We ran DFT-r2SCAN on TiTa4 in R-3m and found that its average volume per atom is 18 Å3/atom.
When Ca2PdZn3 in R-3m is calculated with DFT (LDA), the average volume per atom is 18 Å3/atom.
When SnSiO4 in C2221 is calculated with DFT-PBEsol, the average volume per atom is 16 Å3/atom.
When Hg$_{3}$Zn$_{5}$S$_{5}$Se$_{3}$ in P3m1 (-2.4% biaxial strain in the (0001) plane) is calculated with Stillinger-Weber (force field), the average volume per atom is 22 Å3/atom.
We ran MACE-MPA-0 (machine-learned potential) on CaHg in Cmcm and found that its average volume per atom is 29 Å3/atom.
When Mg$_{2}$LaHgP$_{3}$ in P6$_{3}$/mmc (+1.2% uniaxial strain along [11-20]) is calculated with DFT-r2SCAN, the average volume per atom is 24 Å3/atom.
We ran DFT-HSE06 on VTa4HfC6 in P-3m1 and found that its average volume per atom is 11 Å3/atom.
We ran rMS-RPBEl on wurtzite GaAs in P63mc and found that its average volume per atom is 23 Å3/atom. When GaAs (F-43m) is measured, the volume is 22.59 Å³/atom (diffraction).
We ran DFT-PBEsol on Na$_{2}$Al$_{2}$OSe$_{3}$ in C2 and found that its average volume per atom is 22 Å3/atom.
When SrCaPt$_{3}$Zn in R3m is calculated with DFT (LDA), the average volume per atom is 18 Å3/atom.
We ran r2SCAN+SOC on TiCrRu₅Ir in Amm2, no. 38 and found that its average volume per atom is 14 Å3/atom.
We ran AM05 on TaWMo$_{4}$ in Cmmm (-3% biaxial strain in the (010) plane) and found that its average volume per atom is 15 Å3/atom.
We ran PET-OMat-S (machine-learned potential) on Ti3TaNb2Mn3Ru3 in Cmm2 and found that its average volume per atom is 15 Å3/atom.
We ran DFT-r2SCAN on Mn$_{4}$TlAl in Cmmm and found that its average volume per atom is 13 Å3/atom.
We ran DFT-HSE06 on Cd$_{4}$Hg$_{2}$Se$_{2}$TeS$_{3}$ in C2 and found that its average volume per atom is 28 Å3/atom.
When EuMn$_{2}$P$_{2}$ in P$\bar{3}$m1 is calculated with DFT-r2SCAN, the average volume per atom is 18 Å3/atom.
When TaNb$_{2}$Au$_{6}$Pb$_{3}$ in Cmmm is calculated with SOGGA, the average volume per atom is 19 Å3/atom.
When Mo$_{4}$B$_{2}$SnGe in P$\bar{6}$m2 is calculated with PET-MAD-S 1.6 (machine-learned potential), the average volume per atom is 14 Å3/atom.
When MgTlBiCl6 in P312 is calculated with DFT-r2SCAN, the average volume per atom is 31 Å3/atom.
When Li$_{2}$AgAuS$_{2}$ in C2/m is calculated with SevenNet-0+D3(BJ) (machine-learned potential), the average volume per atom is 18 Å3/atom.
When In3AlAs2Sb2 in Cmm2 is calculated with PBEsol+D3(BJ), the average volume per atom is 29 Å3/atom.
We ran DFT-PBEsol on YCo$_{4}$Ga in F$\bar{4}$3m (-3% uniaxial strain along [001]) and found that its average volume per atom is 13 Å3/atom.
We ran DFT-HSE06 on Ag$_{2}$GeS$_{3}$ in Cc (-0.5% biaxial strain in the (010) plane) and found that its average volume per atom is 22 Å3/atom. When unstrained Ag2GeS3 (Cmc21) is measured, the volume is 22.06 Å³/atom (diffraction).
When MgNbGa$_{2}$ in P4/mmm is calculated with PET-OMAD-S (machine-learned potential), the average volume per atom is 16 Å3/atom.